HfGeO4 (I41/a) was studied in PBE+D3, where its bulk modulus equals 219 GPa. When it is measured, the bulk modulus is 242 GPa (high-pressure angle-dispersive powder X-ray diffraction).

Within vdW-DF3-opt2, CsCl-type caesium iodide (Pm-3m, No. 221) is found to have a bulk modulus of 14 GPa. As measured, it has a bulk modulus of 13 GPa (cubic, 293 K, polycrystalline average calculated from single-crystal elastic data).

B1 lithium hydride was studied in B3LYP, where its bulk modulus equals 36 GPa. Experimentally, LiH (Fm-3m) has a bulk modulus of 34.24 GPa (B1 (NaCl type)).

orthorhombic LaGaO3 (Pnma) was studied in PBE+D3, where its bulk modulus equals 163 GPa. Experiment gives it a bulk modulus of 172 GPa (isothermal equation of state from diffraction to 2.2 GPa).